Hf₂TiO₆ (Immm)
functional: MACE-MPA-0 (machine-learned potential)
bulk modulus: 246 GPa

TiV₂NbO₈ (Cmmm)
functional: PBEsol
lattice constant a: 6.514 Å
lattice constant b: 6.535 Å
lattice constant c: 5.868 Å
density: 4.928 g/cm³
mean distance to the nearest neighbour: 1.943 Å
shortest distance from V to its first shell of neighbours: 1.909 Å

MnAs₂FeO₆ (R3m)
functional: PBE
density of states within about 0.2 eV of the Fermi level: 0.219 states/eV per atom
spin polarisation near the Fermi level: -100 %
largest spin moment on one atom: 3.765 μB

In₂Al₄NSb₅ (P3m1), at 1.5 GPa
functional: PBEsol
lattice constant a: 4.220 Å
lattice constant c: 20.90 Å
density: 4.948 g/cm³
mean distance to the nearest neighbour: 2.497 Å
shortest distance from Al to its first shell of neighbours: 1.846 Å
longest distance from Al to its first shell of neighbours: 2.653 Å

Sc3PbC (Pm-3m), +1.5% biaxial strain in the (001) plane, other dimensions held
functional: PET-MAD-S 1.6 (machine-learned potential)
energy relative to the unstrained cell: 5.965 meV/atom
mean in-plane stress, positive in tension: 3.229 GPa

Mg₄SSe₂Te (Pm)
functional: HSEsol
calculated band gap: 2.81 eV

NbWMo₅ (Fmm2), +1.6% uniaxial strain along [001], other dimensions held
functional: MS2
calculated band gap: 0.00 eV

LaYAl₂O₆ (I4̄2m), +1.6% uniaxial strain along [100]
functional: SevenNet-0+D3(BJ) (machine-learned potential)
energy relative to the unstrained cell: 2.126 meV/atom
uniaxial stress, positive in tension: 4.005 GPa

zinc-blende ZnS, -1% uniaxial strain along [111]
functional: GW (G0W0@PBEsol)
calculated band gap: 3.30 eV
experiment: unstrained ZnS (sphalerite, F-43m): band gap = 3.54 eV (298 K)

CdHgZnS₃ (P3m1)
functional: r2SCAN
calculated smallest direct gap: 0.931 eV

Co₂FeSi (Fm3̄m)
functional: PBE+D2
remark: doubtful: it includes the strain energy of another functional's geometry
formation energy: -0.34 eV/atom
experiment: formation enthalpy = -154 kJ/mol, or -0.398 eV/atom (powder, 298 K, high-temperature direct synthesis calorimetry)

Cs₂ZrPAs (Immm)
functional: PBE
calculated band gap: 0.00 eV

vacancy-ordered double perovskite Cs₂TiCl₆, at 4.5 GPa
functional: PBE0
calculated smallest direct gap: 4.275 eV

MgZn2O3 (Cm), Cm order with 39% unlike pairs
functional: HSE06@PBE
calculated band gap: 3.42 eV
experiment: MgZn2O3 (alloy, P63mc): band gap = 3.99 eV (film, optical transmission)

HfMo₂TiO₈ (Pm), at 8 GPa
functional: r2SCAN
density of states within about 0.4 eV of the Fermi level: 0.361 states/eV per atom

InAl₅N₅P (P3m1)
functional: PBEsol
volume: 12.5 Å³/atom